{"compound": "SbNbS4", "space_group": "P-6m2", "method": "DFT (LDA)", "remark": "doubtful: it includes the strain energy of another functional's geometry", "heat of formation [eV atom⁻¹]": -0.59}
{"compound": "ZnLa", "space_group": "Pm-3m", "method": "DFT (PBEsol)", "atomic volume [A^3/atom]": 25.1, "measured": "volume = 26.37 Å³/atom (diffraction)"}
{"compound": "SnSi3C2Ge2", "space_group": "Cmm2", "system": "at 7.5 GPa", "method": "DFT (PBEsol)", "electronic DOS in a window of about ±0.2 eV centered on the Fermi energy [states/eV per atom]": 0.203}
{"compound": "LaN3O6", "space_group": "R3m", "system": "-1.2% equibiaxial strain in (0001)", "method": "DFT (PBE)", "calculated energy gap [eV]": 2.24}
{"compound": "CoRuSi4", "space_group": "P4/mmm", "method": "AM05", "atomic volume [A^3/atom]": 13.5}
{"compound": "RhCo9", "space_group": "Amm2", "method": "DFT (PBE)", "heat of formation [eV atom⁻¹]": 0.01}
{"compound": "CrPtS4", "space_group": "P2/m", "method": "RPBE", "electronic DOS in a window of about ±0.2 eV centered on the Fermi energy [states/eV per atom]": 0.428, "spin polarization around the Fermi energy [%]": 39.22, "largest on-site spin moment [μ_B]": 2.421}
{"compound": "MoZrN2", "space_group": "P-6m2", "method": "MACE-MPA-0 (machine-learned potential)", "remark": "without LO-TO splitting", "highest Γ-point phonon frequency [1/cm]": 443}
{"compound": "SnZn2SiO6", "space_group": "R3", "system": "strained +3.38% in shear between [0001] and [1-100]", "method": "rigid-ion Morse (force field)", "elastic strain energy [meV per atom]": 3.124, "σ_shear [GPa]": 3.004}
{"compound": "In2AlSbAs2", "space_group": "P3m1", "system": "+0.8% biaxial strain in the (0001) plane", "method": "PET-OMat-S+D3(BJ) (machine-learned potential)", "remark": "without LO-TO splitting", "highest Γ-point phonon frequency [1/cm]": 342}
{"compound": "rock-salt InN", "space_group": "Fm-3m", "method": "DFT (PBE)", "G_H [GPa]": 94.57, "modulus of elasticity (Hill average) [GPa]": 236.5, "elastic modulus C11 [GPa]": 249.8, "elastic modulus C12 [GPa]": 112.0, "elastic modulus C44 [GPa]": 116.9, "Poisson's ratio from the Hill-averaged bulk and shear moduli": 0.250}
{"compound": "NiCrLi2O4", "space_group": "Imma", "method": "PBE+U", "lattice constant a [angstrom]": 5.853, "b [angstrom]": 5.860, "lattice constant c [angstrom]": 8.343}
{"compound": "ordered ZnS0.2Te0.8", "space_group": "I4/mmm", "method": "PET-OMat-S (machine-learned potential)", "incompressibility [GPa]": 29}
{"compound": "Sc3B5As8", "space_group": "Pm", "method": "DFT (r2SCAN)", "d_avg (Sc site to first-shell neighbours) [angstrom]": 2.666}
{"compound": "Ge2Y2Te5", "space_group": "P-3m1", "method": "rev-vdW-DF2", "remark": "doubtful", "direction-averaged hole mass m_h (harmonic mean) [m0]": 0.575}
{"compound": "L12 Pt3Fe", "space_group": "Pm-3m", "method": "DFT (PBE)", "remark": "not the ground state", "lowest q = 0 optical phonon frequency ν_opt (minus sign if imaginary) [1/cm]": 102.2}
{"compound": "Co2Ir", "space_group": "P3m1", "method": "MACE-MPA-0 (machine-learned potential)", "atomic volume [A^3/atom]": 12.4}
{"compound": "Hf2BiKO6", "space_group": "Fm-3m", "method": "MACE-MPA-0 (machine-learned potential)", "atomic volume [A^3/atom]": 14.0}
{"compound": "VTiI6", "space_group": "P-31m", "system": "uniaxially strained by +1% along [0001], zero transverse strain", "method": "r2SCAN+rVV10", "magnetic moment [μB/atom]": 0.38}
{"compound": "indium(I) iodide", "system": "atomically thin sheet", "method": "HSE06@PBE", "calculated minimum vertical band gap [eV]": 2.542}
{"compound": "Sr2GeTe3", "space_group": "P-3m1", "method": "DFT (LDA)", "conduction-band effective mass [m0]": 0.19}
{"compound": "PtHfS4", "space_group": "P2/m", "system": "under uniaxial strain of +1.6% in the [001] direction", "method": "HSE06@PBE", "calculated minimum vertical band gap [eV]": 1.819}
{"compound": "barium zirconium sulfide", "space_group": "P6_3/mmc", "method": "HSEsol", "calculated minimum vertical band gap [eV]": 0.606, "measured": "BaZrS3 (Pnma): band gap = 1.88 eV (powder, diffuse reflectance)"}
{"compound": "TiZr6HfN8", "space_group": "P2/m", "method": "SevenNet-l3i5 (machine-learned potential)", "heat of formation [eV atom⁻¹]": -1.72}
{"compound": "Cr4AlCuS8", "space_group": "F-43m", "method": "PET-OMat-S (machine-learned potential)", "atomic volume [A^3/atom]": 17.6}
{"compound": "Cu3AgPt2", "space_group": "Pm", "method": "MACE-MPA-0 (machine-learned potential)", "G_H [GPa]": 54.94, "modulus of elasticity (Hill average) [GPa]": 148.4, "Poisson's ratio from the Hill-averaged bulk and shear moduli": 0.350, "longitudinal sound speed in the polycrystalline material [km/s]": 4.232, "v_t (polycrystal) [km/s]": 2.031, "elastic Debye temperature θ_D [K]": 280.1}
{"compound": "Mo2WTaSe8", "space_group": "Cm", "system": "under uniaxial strain of +0.75% in the [010] direction", "method": "r2SCAN+rVV10", "elastic strain energy [meV per atom]": 0.565, "uniaxial stress σ (positive in tension) [GPa]": 1.244}
{"compound": "TiSiO4", "space_group": "F222", "method": "DFT (PBE)", "heat of formation [eV atom⁻¹]": -2.91}
{"compound": "Li2Y", "space_group": "Fd-3m", "system": "on the lattice of Li2Ca", "method": "DFT (LDA)", "incompressibility [GPa]": 15}
{"compound": "ZrSi4Ge5", "space_group": "I-4m2", "method": "DFT (PBE)", "electronic DOS in a window of about ±0.2 eV centered on the Fermi energy [states/eV per atom]": 0.264}
{"compound": "ordered W0.25Mo0.75Te2", "space_group": "Pm", "method": "PBE+D3(BJ)", "electronic DOS in a window of about ±0.4 eV centered on the Fermi energy [states/eV per atom]": 0.355}
{"compound": "Pt6CoMn", "space_group": "P4mm", "system": "uniaxially strained by +1.5% along [100], zero transverse strain", "method": "DFT (PBEsol)", "electronic DOS in a window of about ±0.4 eV centered on the Fermi energy [states/eV per atom]": 1.133, "largest on-site spin moment [μ_B]": 3.683, "elastic strain energy [meV per atom]": 3.639, "uniaxial stress σ (positive in tension) [GPa]": 5.224}